Calculated properties

Calculations on Zr2C [P-3m1] with GGA-PBEsol yield a mean density of states in a window of roughly ±0.2 eV centred on E_F of 0.696 states/eV per atom and a Fermi-surface average of v_F of 2.886 10⁵ m/s. Calculations on tetragonal Hg2PoTe [#123] (+1% axial strain in the [110] direction) with DFT-LDA yield a mean density of states in a window of roughly ±0.2 eV centred on E_F of 0.570 states/eV per atom, a Fermi-surface average of v_F of 7.770 10⁵ m/s, a strain-induced change in total energy of 1.089 meV atom⁻¹ and a uniaxial stress σ (positive in tension) of 1.173 GPa. Calculations on tetragonal LaCoAs [#109] with DFT-LDA yield a mean density of states in a window of roughly ±0.2 eV centred on E_F of 1.024 states/eV per atom. Calculations on hexagonal SrAg4Zn [#187] (under biaxial strain of +1% in the (0001) plane) with optB88-vdW (remark: doubtful) yield a mean density of states in a window of roughly ±0.2 eV centred on E_F of 0.437 states/eV per atom. Calculations on Pu2Pt2Ge [P4/mbm] with HSE (remark: not the ground state; doubtful: the cell isn't fully relaxed) yield a mean density of states in a window of roughly ±0.2 eV centred on E_F of 0.444 states/eV per atom, a spin polarisation near the Fermi level of 19.29 % and a highest spin moment of any atom of 4.721 μ_B. Calculations on Sn2HgSeTe2 [I4/mmm] with HSE yield a mean density of states in a window of roughly ±0.2 eV centred on E_F of 0.124 states/eV per atom. Calculations on cubic TiAuF6 [#225] with SOGGA yield a mean density of states in a window of roughly ±0.2 eV centred on E_F of 0.650 states/eV per atom. With GGA-PBEsol, we obtain for cubic UAl3 [#221] (+1.5% axial strain in the [001] direction) (remark: not the ground state) a mean density of states in a window of roughly ±0.2 eV centred on E_F of 1.443 states/eV per atom, a spin polarisation near the Fermi level of 49.04 %, a highest spin moment of any atom of 1.764 μ_B, a strain-induced change in total energy of 1.942 meV atom⁻¹ and a uniaxial stress σ (positive in tension) of 2.149 GPa. Calculations on hexagonal YCr3Ni2 [#191] with GGA-PBEsol (remark: doubtful) yield a mean density of states in a window of roughly ±0.2 eV centred on E_F of 1.410 states/eV per atom. Calculations on Ba2Ga3Al4Ge [P-4m2] (+4.5% biaxial strain in the (001) plane, other dimensions held) with vdW-DF-cx yield a mean density of states in a window of roughly ±0.2 eV centred on E_F of 0.300 states/eV per atom. With DFT-LDA, we obtain for NiRhF6 [R-3] (on the lattice of GeRhF6) a mean density of states in a window of roughly ±0.2 eV centred on E_F of 0.740 states/eV per atom, a spin polarisation near the Fermi level of -71.34 % and a highest spin moment of any atom of 1.680 μ_B. With HSE, we obtain for tetragonal SrEu3Mg4 [#123] a mean density of states in a window of roughly ±0.2 eV centred on E_F of 0.747 states/eV per atom, a spin polarisation near the Fermi level of 2.60 %, a polycrystalline shear modulus in the Voigt-Reuss-Hill approximation of 13.71 GPa, a VRH Young's modulus of 33.51 GPa, a second-order elastic constant C11 of 44.20 GPa and a second-order elastic constant C12 of 0.97 GPa. Calculations on hexagonal TiTe2 [#194] with DFT-LDA yield a mean density of states in a window of roughly ±0.2 eV centred on E_F of 0.565 states/eV per atom and an E − E_1T of 131.9 meV atom⁻¹. With HSE, we obtain for orthorhombic NiAg5 [#65] a mean density of states in a window of roughly ±0.2 eV centred on E_F of 0.266 states/eV per atom. Calculations on CrIrTe [Cmcm] (at 4 GPa) with vdW-DF3-opt1 yield a mean density of states in a window of roughly ±0.2 eV centred on E_F of 0.418 states/eV per atom. With DFT-LDA, we obtain for MoPt3Si5 [P3m1] a mean density of states in a window of roughly ±0.2 eV centred on E_F of 0.491 states/eV per atom. With DFT-LDA, we obtain for Ta3VCo2 [Fmm2] (+1.5% uniaxial strain along [001]) a mean density of states in a window of roughly ±0.2 eV centred on E_F of 0.933 states/eV per atom. Calculations on Ta4Au [Fmmm] (+1.6% biaxial strain in the (001) plane) with MS-B86bl yield a mean density of states in a window of roughly ±0.2 eV centred on E_F of 0.925 states/eV per atom. Calculations on orthorhombic Al2Ge3 [#69] with r²SCAN yield a mean density of states in a window of roughly ±0.2 eV centred on E_F of 0.404 states/eV per atom. Calculations on YZnAl [P63/mmc] (-2.4% biaxial strain in the (0001) plane) with SG4 (remark: doubtful: the average over energy may be far from the value at the Fermi level itself, and can even change the other way) yield a mean density of states in a window of roughly ±0.2 eV centred on E_F of 0.559 states/eV per atom. Calculations on orthorhombic ZrTi2C3 [#71] (under +2.4% shear between [100] and [001]) with r²SCAN yield a mean density of states in a window of roughly ±0.2 eV centred on E_F of 0.133 states/eV per atom, a strain-induced change in total energy of 3.724 meV atom⁻¹ and a τ of 4.469 GPa. With BEEF-vdW, we obtain for orthorhombic CrCo2Zn3 [#65] a mean density of states in a window of roughly ±0.2 eV centred on E_F of 0.863 states/eV per atom, a spin polarisation near the Fermi level of -29.31 % and a highest spin moment of any atom of 2.527 μ_B. Calculations on SrMoS3 [Pm-3m] (at 6 GPa) with DFT-LDA yield a mean density of states in a window of roughly ±0.2 eV centred on E_F of 0.456 states/eV per atom. Calculations on KTmS2 [R-3m] with LDA+U (remark: doubtful: the run may have ended in a false, metastable or unconverged electronic or spin state) yield a mean density of states in a window of roughly ±0.2 eV centred on E_F of 1.356 states/eV per atom, a spin polarisation near the Fermi level of -63.41 % and a highest spin moment of any atom of 1.578 μ_B. With r2SCAN+D3(BJ), we obtain for rhombohedral Ba2N [#166] a mean density of states in a window of roughly ±0.2 eV centred on E_F of 0.537 states/eV per atom and a Fermi-surface average of v_F of 3.096 10⁵ m/s. With DFT-LDA, we obtain for BaMoF6 [R-3] (remark: doubtful: the average over energy may be far from the value at the Fermi level itself, and can even change the other way) a mean density of states in a window of roughly ±0.2 eV centred on E_F of 0.974 states/eV per atom. Calculations on CuO [R3m] (+0.8% biaxial strain in the (0001) plane) with r²SCAN yield a mean density of states in a window of roughly ±0.2 eV centred on E_F of 1.189 states/eV per atom, a strain-induced change in total energy of 0.554 meV atom⁻¹ and an average in-plane normal stress (+ tensile, − compressive) of 1.030 GPa. Calculations on MnGa4 [Im-3m] (+2% biaxial strain in the (110) plane) with DFT-LDA (remark: not the ground state) yield a mean density of states in a window of roughly ±0.2 eV centred on E_F of 0.582 states/eV per atom, a spin polarisation near the Fermi level of 22.77 %, a highest spin moment of any atom of 0.305 μ_B, a strain-induced change in total energy of 9.275 meV atom⁻¹ and an average in-plane normal stress (+ tensile, − compressive) of 4.397 GPa. In experiments on unstrained MnGa4 (cubic PtHg4 type, Im-3m), the ordered moment is 0.8 μB (for Mn, 1.5 K, neutron powder diffraction). With GGA-PBEsol, we obtain for rhombohedral Sr2PtLi [#160] a mean density of states in a window of roughly ±0.2 eV centred on E_F of 0.662 states/eV per atom. Calculations on hexagonal Pt2Sn [#194] with r²SCAN yield a mean density of states in a window of roughly ±0.2 eV centred on E_F of 0.405 states/eV per atom. Calculations on PdPtTi2 [Pm] (on the lattice of NiPdTi2) with r²SCAN yield a mean density of states in a window of roughly ±0.2 eV centred on E_F of 0.839 states/eV per atom and a Fermi-surface average of v_F of 3.359 10⁵ m/s. Calculations on Pt4PdNi5 [P4/mmm] with DFT-LDA yield a mean density of states in a window of roughly ±0.2 eV centred on E_F of 1.695 states/eV per atom, a spin polarisation near the Fermi level of -34.44 %, a polycrystalline shear modulus in the Voigt-Reuss-Hill approximation of 99.44 GPa, a VRH Young's modulus of 263.8 GPa, a second-order elastic constant C11 of 420.0 GPa and a second-order elastic constant C12 of 173.6 GPa.